DFT results

[LDA] Se (space group C2/m), external pressure of 6 GPa: volume = 20.7 Å³/atom [experiment: Se (P21/c) at ambient pressure: volume 29.81 Å³/atom (299 K, diffraction)]
[PBE+U] FeAg2MgF7 (space group Ima2): volume = 13.8 Å³/atom